PBEsol run on MgIrCuAl in F-43m, no. 216 (remark: without LO-TO splitting) finished: maximum zone-center phonon frequency (no LO-TO splitting) = 339 cm⁻¹
r2SCAN run on Al2S3 in R-3 (remark: without LO-TO splitting) finished: maximum zone-center phonon frequency (no LO-TO splitting) = 457 cm⁻¹
PBEsol run on SrNiF6 in R-3m, no. 166, -4.5% equibiaxial strain in (11-20) (remark: without LO-TO splitting) finished: maximum zone-center phonon frequency (no LO-TO splitting) = 651 cm⁻¹
PBEsol run on In2PSb in Pmc21, no. 26 (remark: without LO-TO splitting) finished: maximum zone-center phonon frequency (no LO-TO splitting) = 309 cm⁻¹
r2SCAN run on Mg2SeTe in I-42d, +2.4% biaxial strain in the (001) plane, other dimensions held (remark: without LO-TO splitting) finished: maximum zone-center phonon frequency (no LO-TO splitting) = 286 cm⁻¹
PBEsol run on HfTi2C in Cmmm (remark: without LO-TO splitting) finished: maximum zone-center phonon frequency (no LO-TO splitting) = 656 cm⁻¹
rVV10 run on HfTiSe2Te2 in P-3m1, no. 164, uniaxial strain ε = +1% along [11-20] (remark: without LO-TO splitting) finished: maximum zone-center phonon frequency (no LO-TO splitting) = 249 cm⁻¹
HSEsol run on aluminum antimonide (AlSb) in P63/mmc, no. 194 (remark: without LO-TO splitting) finished: maximum zone-center phonon frequency (no LO-TO splitting) = 302 cm⁻¹ [expt.: AlSb (F-43m): highest zone-centre phonon 319 cm⁻¹ (infrared reststrahlen reflectivity)]
r2SCAN run on ZnIn4Sb4S in R3m (remark: without LO-TO splitting) finished: maximum zone-center phonon frequency (no LO-TO splitting) = 299 cm⁻¹
GFN1-xTB (tight binding) run on Zr3S2Se4 in R3, no. 146, uniaxial strain ε = -2% along [0001] (remark: doubtful: it relaxed to a cell whose proportions differ from the given one's by over 8%; without LO-TO splitting) finished: maximum zone-center phonon frequency (no LO-TO splitting) = 259 cm⁻¹
r2SCAN run on Rh2AgIn in P4/mmm, no. 123, with the lattice vectors of Rh2ZnIn (remark: without LO-TO splitting) finished: maximum zone-center phonon frequency (no LO-TO splitting) = 232 cm⁻¹
SevenNet-0 (machine-learned potential) run on La2PdSi in Amm2, no. 38 (remark: without LO-TO splitting) finished: maximum zone-center phonon frequency (no LO-TO splitting) = 211 cm⁻¹
PBEsol run on L12 Pt3Cd, with the lattice vectors of Pt3In (remark: without LO-TO splitting) finished: maximum zone-center phonon frequency (no LO-TO splitting) = 188 cm⁻¹
PBEsol run on CdGa4Sb4Te in R3m, no. 160 (remark: without LO-TO splitting) finished: maximum zone-center phonon frequency (no LO-TO splitting) = 216 cm⁻¹
PBEsol run on Cu2HgSnS4 in I-42m, no. 121 (remark: without LO-TO splitting) finished: maximum zone-center phonon frequency (no LO-TO splitting) = 337 cm⁻¹
PBEsol run on CdZnS2 in P3m1, +2% biaxial strain in the (0001) plane (remark: without LO-TO splitting) finished: maximum zone-center phonon frequency (no LO-TO splitting) = 319 cm⁻¹
PBEsol run on MgIr2Ga in P4/mmm, no. 123 (remark: without LO-TO splitting) finished: maximum zone-center phonon frequency (no LO-TO splitting) = 356 cm⁻¹
AM05 run on CsNa2As in Fm-3m, no. 225 (remark: without LO-TO splitting) finished: maximum zone-center phonon frequency (no LO-TO splitting) = 136 cm⁻¹
PBEsol run on Hf3Zn2Ga in P4/mmm, no. 123 (remark: without LO-TO splitting) finished: maximum zone-center phonon frequency (no LO-TO splitting) = 200 cm⁻¹
SevenNet-l3i5 (machine-learned potential) run on copper selenophosphate (Cu3PSe4) in P-43m, no. 215, +1% equibiaxial strain in (001) (remark: without LO-TO splitting) finished: maximum zone-center phonon frequency (no LO-TO splitting) = 270 cm⁻¹
PBEsol run on Al4GaN5 in Immm (remark: without LO-TO splitting) finished: maximum zone-center phonon frequency (no LO-TO splitting) = 770 cm⁻¹
PET-MAD-S 1.6 (machine-learned potential) run on copper germanide (Cu3Ge) in Pm-3m, no. 221 (remark: without LO-TO splitting) finished: maximum zone-center phonon frequency (no LO-TO splitting) = 218 cm⁻¹
PBEsol run on Na4H3F in I4/mmm, no. 139 (remark: without LO-TO splitting) finished: maximum zone-center phonon frequency (no LO-TO splitting) = 815 cm⁻¹
PBEsol run on ZrNiGe in P4/nmm, no. 129 (remark: without LO-TO splitting) finished: maximum zone-center phonon frequency (no LO-TO splitting) = 274 cm⁻¹